Ba4 Bi2 Cd2 O12 [Cm], (010) surface by r²SCAN => surface energy γ 0.85 J/m2
Ni1 Se6 V2 [C2/m] by r²SCAN => shear modulus of elasticity 16 GPa, Young's modulus E 40 GPa
brownmillerite-type Ca2Al2O5 by r²SCAN => lattice thermal conductivity along the most conductive direction at room temperature (r2SCAN) 6.24 W m-1 K-1
ordered W0.5Mo0.5Se2 [P-6m2] by r2SCAN+rVV10 => K0 51 GPa
Bi2 Ca1 Ni1 Pt1 Ti1 [I212121], (001) surface, no spin by r²SCAN => ionization energy 3.99 eV
LaSn6Ru3IrTe6 [R-3] by GGA-PBEsol => total magnetic moment per atom 0.00 μB/atom
Be3 Te5 [P42/nnm] by r2SCAN+rVV10 => average volume per atom 26.7 Å^3/atom
Al1 Cs1 Te4 Zn2 [P2/c] by HSEsol, of the electrons alone, at long wavelengths => optical anisotropy Δn 0.354, refractive index n 2.186
La1 Pt2 Sr7 [C2/m], (001) surface by r²SCAN => surface energy γ 0.29 J/m2
Cu2V2O7 [P21/c], gap: own, wavelength: 193, period: 100, width: 30, height: 150 by r2SCAN+U, with independent particles => index of refraction of the film at 193 nm 1.84, k_film(193 nm) 1.40
La5GaSe4 [I4/m] by phonons alone in r2SCAN, at 300 K => conduction-electron mean free path at room temperature calculated with r2SCAN plus any correction for spin-orbit interaction 7.7 nm, electron-phonon resistivity ρe-ph at room temperature 36.84 μΩ cm
O1 V1 [R-3] by r²SCAN => heat of formation -2.24 eV per atom [measured: O1 V1 (face-centred cubic, Fm-3m): formation enthalpy -431.8 kJ/mol (298 K)]
Ba2 In1 Na1 Te3 [R3m] by r2SCAN+rVV10 => average volume per atom 39.1 Å^3/atom
bixbyite Al2O3 [Ia-3] by harmonic phonons in HSE06 (as a correction to r2SCAN's) => lowest HSE06 optical phonon frequency at Γ (negative if imaginary) 248 cm^-1, highest Γ-point phonon frequency without LO-TO splitting (HSE06) 826 cm^-1, lowest HSE06 phonon frequency among modes that double the primitive cell (negative if imaginary) 152 cm^-1, HSE06 imaginary soft-mode frequency (most negative value, 0 if none) 0 cm^-1, HSE06 maximum phonon frequency ω_max 887 cm^-1, mean phonon wavenumber at the HSE06 level 493 cm^-1 [measured: Al2O3 (corundum, R-3c): highest zone-centre phonon 751 cm⁻¹ (ceramic, Raman backscattering)]
C1 N1 Zr2 [P4/mmm] by phonons alone in r2SCAN, at 300 K => electron λ_mfp (300 K, r2SCAN) 8.7 nm
As1 Ge2 Hg2 P3 [C2] by HSE => calculated bandgap energy 0.49 eV
Re2 Ta1 V1 [Fm-3m] by r²SCAN => total magnetic moment per atom 0.00 μB/atom
NbV3O8 [Cm], temperature: 300 by Boltzmann equation in the hybrid HSE06 (remark: without scattering by spins) => orientationally averaged κph at room temperature from the BTE with HSE06 force constants 6.81 W m-1 K-1, smallest principal value of the HSE06 BTE lattice thermal conductivity tensor at room temperature 5.01 W m-1 K-1, lattice thermal conductivity anisotropy ratio κ_max/κ_min at room temperature (BTE, HSE06) 1.90
Be1 La3 S7 Ti1 [P63] by r2SCANh (remark: the magnetic order is undecided) => total magnetic moment per atom 0.00 μB/atom
Al3 Hf2 Ir1 [P63/mmc] by r²SCAN => ρ_calc 10.50 g/cm3, formation energy ΔEcp relative to the most competing phases -22 meV/atom, cohesive energy 5.89 eV per atom, density of states at the Fermi energy 0.54 per eV per atom
As1 Pd1 Se1 [Pbcn] by r2SCAN+rVV10 with the gap of HSE06, with independent particles => k_film(365 nm) 2.22, index of refraction of the film at 365 nm 3.48
Ti3O4F [Immm] by r2SCAN, from the optical spectrum => intraband plasma energy ħω_p 3.79 eV
Mg2Ti3O8 [P4332], (110) surface by r²SCAN => ionization energy 8.31 eV
Ag3 Ge3 P6 Sn2 [I-43m], (321) surface by r2SCAN+rVV10 (remark: may be polar) => surface energy γ 1.05 J/m2